First-principles data

FeSbTe (P2₁/c, monoclinic) / HSE06 / calculated least direct gap: 1.30 eV
Li₂AlTeI₃ (Cm, monoclinic) / HSE06 / calculated least direct gap: 3.38 eV
thorium nitride fluoride (ThNF) (R3̄m, rhombohedral) / HSE06 / calculated least direct gap: 3.27 eV / density: 9.40 g/cm³ / energy above competing phases: -129 meV/atom; vs measured: band gap = 3.0 eV (approximate experimental value)
TiGeTe₆ (C2/m, monoclinic) / HSE06 / calculated least direct gap: 0.79 eV
Lu₄Nb₂O₁₁ (P2, monoclinic) / r2SCAN / calculated least direct gap: 3.14 eV
CeTh2O4Se2 (I4/mmm) / HSE06 / calculated least direct gap: 0.87 eV
NaTlO (Pnma, orthorhombic) / r²SCAN+rVV10 / calculated least direct gap: 1.69 eV
lithium yttrium tetrafluoride (LiYF₄) (P4/nbm, tetragonal) / HSE06 / calculated least direct gap: 9.75 eV; vs measured: LiYF4 (I41/a): optical gap = 10.7 eV (single crystal, reflection spectra)